First-principles data

Formula	Space group	Case	experimental value	Method	Remark	Result
CaBi₂O₄	P1̄, no. 2	-	-	DFT (r2SCAN)	-	modulus of rigidity (G) 15 GPa; elastic modulus (E) 38 GPa
rhombohedral GeTe	-	-	-	hybrid DFT (HSE06)	-	valence band complexity factor N_v*K* from HSE06 8.5; hole mass m_h along the lowest-mass direction with the HSE06 hybrid functional 0.18 m_e; HSE06-calculated hole mass m_h along the highest-mass direction 0.25 m_e; minimum same-k energy spacing between the topmost valence band and the next near the valence band maximum in HSE06 1.54 eV; assured HSE06 complexity factor for holes 8.5; assured m*_DOS,h (HSE06) 0.83 m_e
ScTaO₄	I4̄m2, no. 119	-	-	DFT (r2SCAN)	-	crystallographic density D_x 6.10 g/cm3; formation energy with respect to competing phases 31 meV atom⁻¹; E_coh 7.34 eV per atom
K2(NO3)(N3)	Amm2	-	-	r2SCAN+rVV10	-	average volume per atom 15.9 Å³/atom
PdAlO₂	R3̄m, no. 166	-	-	DFT (r2SCAN)	-	reflectance difference between polarizations at 633 nm 18 points; imaginary part of the interband dielectric function averaged over 800–2500 nm 3.9; average 700–1350 nm optical absorption per particle volume for a small spherical nanoparticle in water 11.9 μm² per μm³; average 400–700 nm optical absorption per particle volume for a small spherical nanoparticle in water 30.8 μm² per μm³
LaZnSi3	I4mm	-	-	DFT (PBEsol)	-	formation energy -0.36 eV per atom
Nb₁₉Ge₅	Pmmm, no. 47	(116) surface plane	-	DFT (r2SCAN)	-	surface formation energy 2.15 J m-2
FeTe	I4̄m2, no. 119	-	-	DFT (r2SCAN)	the magnetic order is undecided	magnetic moment per atom 0.00 μ_B/atom
TlInS₂	P6₃/mmc, no. 194	-	-	DFT (r2SCAN)	-	crystallographic density D_x 6.57 g/cm3; formation energy with respect to competing phases -19 meV atom⁻¹; E_coh 3.30 eV per atom
ThNiCuSi₂	I4̄m2, no. 119	(112) surface plane, spin polarisation off	-	DFT (PBEsol)	-	surface formation energy 1.87 J m-2
Tc5Si3	P4/mmm	-	-	DFT (r2SCAN)	-	modulus of rigidity (G) 138 GPa; elastic modulus (E) 357 GPa
TlAg₃S₂	P3̄m1, no. 164	-	TlAg3S2 (Pbcn): volume 21.01 Å³/atom (diffraction)	DFT (r2SCAN)	-	average volume per atom 25.7 Å³/atom